First-principles data

1. InAl2N3 in I-4m2, -4.5% biaxial strain in the (001) plane, other dimensions held: optB88-vdW calculated band-gap energy 2.09 eV
2. zincblende zinc(II) oxide, biaxially strained by +2% in the (111) plane: DFT-PBEsol cell volume per atom 12.0 Å³ per atom; vs measured: unstrained ZnO (P63mc): volume = 11.80 Å³/atom (diffraction)
3. tetragonal Al1 As2 Ga2 Sb1 in I-4m2, no. 119: PET-OMat-S (machine-learned potential) polycrystalline shear modulus in the Voigt-Reuss-Hill approximation 33.92 GPa, E_Hill 84.63 GPa, elastic constant C11 107.0 GPa, elastic constant C12 21.37 GPa, elastic constant C13 40.40 GPa, elastic constant C33 84.23 GPa
4. BeTaSi in P63/mmc: DFT-PBEsol B0 191 GPa